Calculated properties

At the DFT-PBE level, lead niobium titanium oxide (Pb₂NbTiO₆) (space group P4/mmm) (remark: doubtful: the k-mesh, or the interpolation on it, may be too coarse) shows a density of states within about 0.2 eV of the Fermi level of 0.230 states/eV per atom.
At the PET-OMat-S+D3(BJ) (machine-learned potential) level, aluminum indium nitride (AlInN₂) (space group P-4m2) (in the ScInN₂ lattice) shows a lowest optical phonon at the zone centre (negative if imaginary) of 194.4 cm⁻¹.
At the DFT-PBEsol level, pyrite-type MgTe2 (space group Pa-3) (+1.5% biaxial strain in the (111) plane) shows a mean electron mass of 0.44 m_e.
Experiment gives HfO2 (P21/c) a shear modulus of 109.2 GPa (powder, sonic resonance at room temperature). Experiment gives HfO2 (monoclinic, P21/c) a Young's modulus of 240 GPa (298 K). According to vdW-DF-C09, anatase hafnia has a shear modulus (Hill average) of 46.23 GPa, a Young's modulus (Hill average) of 128.3 GPa, an elastic constant C11 of 370.5 GPa, an elastic constant C12 of 102.2 GPa and an elastic constant C13 of 144.1 GPa.
According to PET-OMAD-S (machine-learned potential), tin silicide (Sn₅Si₇) (space group Cm) has a volume of 25 Å³/atom.
At the revTPSS level, tungsten titanium iridium oxide (W₂TiIrO₈) (space group Cmm2) shows a density of states within about 0.4 eV of the Fermi level of 0.351 states/eV per atom.
At the PW91 level, Ge₂O₆Ti (space group C222) (remark: doubtful) shows a mean electron mass of 1.28 m_e.
At the DFT-PBE level, In3GaSb4 (space group P-43m) shows an energy of formation of -0.1 eV/atom.